Calculated properties

formula & space group & theory & cell volume per atom [Å^3/atom] & experimental value \\
\hline
HfRh & Pm$\bar{3}$m, cubic & vdW-DF2 & 19 & volume 16.80 Å³/atom (diffraction) \\